zinc silicate (Zn2SiO4) (R-3) by rigid-ion Morse (force field) → average volume per atom 12.4 Å³ per atom; vs experimental value: volume 12.52 Å³/atom (diffraction)
β2-UNa2F6 by HSE12 (remark: doubtful) → calculated largest Eg near the Fermi energy 4.400 eV
FeAlF6 (iron aluminum fluoride) (R-3) by vdW-DF-C09 → calculated largest Eg near the Fermi energy 1.684 eV, calculated energy gap between occupied and unoccupied states 1.684 eV
In5AgS4Se4 (P-42m), P substitutional on Se, 1/8 substitution by r2SCAN meta-GGA → length of lattice vector a 5.691 angstrom, c-axis length 11.79 angstrom, average distance from the impurity site to the 3 nearest atoms 2.463 angstrom, ΔV/V (per-atom volumes) -1.138 %
SZO (SrZrO3) (C2/c), (110) surface, 11.1 Å slab by r²SCAN+D3(BJ) → calculated band-gap energy 2.83 eV
Cd4O2SeS (I-4) by r²SCANh → average volume per atom 21.0 Å³ per atom
LaNi2In intermetallic (R-3m), (11-20) surface, 8.8 Å slab by DFT (PBEsol) → work function Φ 3.76 eV
Hf3Ti2Ge3 (P63/mcm), Bi substituting for Ge, 1 in 12 by r²SCAN+D3(BJ) → substitution energy 2.00 eV
InGa5P5As (Cm), neutral P-on-Ga antisite (site 2 of 5), 36-atom cell, from the pure elements by SevenNet-0 (machine-learned potential) → defect formation energy 0.65 eV
ordered In0.8Al0.1Ga0.1P0.4Sb0.6 (C2) by DFT (PBEsol) (remark: doubtful: it relaxed to a cell whose proportions differ from the given one's by over 8%) → In4AlP2Sb3–In4GaP2Sb3 mixing energy (Imm2 endmembers as reference) 0.340 meV/atom
CsRbAgP (cesium rubidium silver phosphide) (Ama2) by r2SCAN meta-GGA → mh* (harmonic average over directions) 1.837 m_0, Voigt–Reuss–Hill shear modulus 7.95 GPa, E_VRH 21.14 GPa, polycrystalline Poisson's ratio ν (Hill average) 0.330, longitudinal wave velocity of the polycrystalline aggregate 2.655 km/s, speed of sound (shear waves, polycrystal) 1.338 km/s
Co3Pt2Pd2Ni (P-4m2) by DFT (PBEsol) → DOS within ~0.4 eV of EF 1.265 states/eV per atom, spin polarization near the Fermi level -57.65 %, maximum site-projected spin moment 1.898 μB
Y2CuTe (yttrium copper telluride), (010)-oriented slab, approximately 11 Å thick, indexed in the ordered unit cell, with Se on the outermost Te sites by r2SCAN meta-GGA → calculated band-gap energy 0.00 eV
AlSiS3 (P-31m) by rev-vdW-DF2 → calculated band-gap energy 2.07 eV
ScCoRhSn intermetallic (Pmmm) by PBEsol+DMFT (remark: doubtful: the result may owe much to the strain of another method's geometry) → mass enhancement m*/m 1.642
Hf6GaSb2 (P-62m), (10-10) surface, 19.4 Å film by optB86b-vdW → calculated band-gap energy 0.00 eV
K2ThSnSe4 (potassium thorium tin selenide) (P2/m) by HSE06 hybrid DFT → calculated largest Eg near the Fermi energy 1.766 eV, calculated energy gap between occupied and unoccupied states 1.766 eV
Ga2NP (P1) by evGW0@PBEsol → calculated band-gap energy 1.17 eV
Pd5Ag3 intermetallic (Fmmm), (110) surface, 11.4 Å slab by TM (remark: doubtful: it includes the strain energy of another functional's geometry) → surface energy per unit area 1.60 J m⁻²
Nb5Ru3 (P4/mmm) by r2SCAN meta-GGA → DOS within ~0.4 eV of EF 1.074 states/eV per atom
KLi2Sb (Pmmn), (010) surface, 14.0 Å film by HISS+SOC → IP 3.38 eV
NiCs2Po2 (Immm) by HSE12 → calculated band-gap energy 1.45 eV
Pt3CuAl2 intermetallic (P4/mmm) by MACE-MPA-0 (machine-learned potential) → Voigt–Reuss–Hill shear modulus 56.13 GPa, E_VRH 152.7 GPa, elastic tensor component C11 260.7 GPa, elastic tensor component C12 131.6 GPa, elastic tensor component C13 161.6 GPa, elastic tensor component C33 213.2 GPa
Rh2NiGe (rhodium nickel germanide) (Fm-3m), (110) surface, 4.2 Å slab by HSE06 hybrid DFT (remark: doubtful: the cells may be in different spin or electronic states, so their differences needn't come from the stated change) → total magnetic moment per atom 0.55 Bohr magnetons per atom